Simulation summary

Within SevenNet-0 (machine-learned potential), Co4NiSi10 in Immm (under 8 GPa) is found to have a volume of 12.4 A^3/atom.

YLuZr2O7 in Imma was studied in MACE-MPA-0 (machine-learned potential), where its volume equals 13.3 A^3/atom.

Within RPBE, simple cubic elemental antimony (under 1 GPa) is found to have a volume of 30.2 A^3/atom. Experimentally, Sb (Pm-3m) at ambient pressure has a volume of 31.55 Å³/atom (diffraction).

Within DFT-LDA, tantalum(IV) telluride in P63/mmc is found to have a volume of 24.9 A^3/atom. Experimentally, TaTe2 (C2/m) has a volume of 26.32 Å³/atom (diffraction).